Computed values

Q: What does DFT (PBEsol) give for Ru$_2$GeSi in No. 4 (remark: without LO-TO splitting)?
A: The maximum zone-center phonon frequency (no LO-TO splitting) is 426 1/cm.

Task: estimate the DFT (PBE) result for tantalum(V) oxide (Ta$_2$O$_5$) in No. 65 (+1.5% uniaxial strain along [100]) (remark: without LO-TO splitting).
Answer: maximum zone-center phonon frequency (no LO-TO splitting) 829 1/cm

Q: What does DFT (PBEsol) give for Al4P3Sb in Cm (remark: without LO-TO splitting)?
A: The maximum zone-center phonon frequency (no LO-TO splitting) is 432 1/cm.

Q: What does PBE+D3(BJ) give for W$_2$S$_3$Se in No. 156 (-1.2% biaxial strain in the (0001) plane) (remark: without LO-TO splitting)?
A: The maximum zone-center phonon frequency (no LO-TO splitting) is 436 1/cm.

When unstrained LiH (Fm-3m) is measured, the highest zone-centre phonon is 590.4 cm⁻¹ (zone-centre TO phonon).
Task: estimate the DFT-LDA result for rock-salt lithium hydride (+2% uniaxial strain along [111], other dimensions held) (remark: without LO-TO splitting).
Answer: maximum zone-center phonon frequency (no LO-TO splitting) 636 1/cm

Task: estimate the PBEsol+D3 result for Cd2SSe in P4/mmm (+1.6% uniaxial strain along [001], other dimensions held) (remark: without LO-TO splitting).
Answer: maximum zone-center phonon frequency (no LO-TO splitting) 201 1/cm

Q: What does PET-OMat-S (machine-learned potential) give for iron palladium (FePd) in No. 166 (remark: without LO-TO splitting)?
A: The maximum zone-center phonon frequency (no LO-TO splitting) is 237 1/cm.

Q: What does DFT (PBEsol) give for TaHfN$_2$ in No. 187 (+1.5% uniaxial strain along [0001]) (remark: without LO-TO splitting)?
A: The maximum zone-center phonon frequency (no LO-TO splitting) is 644 1/cm.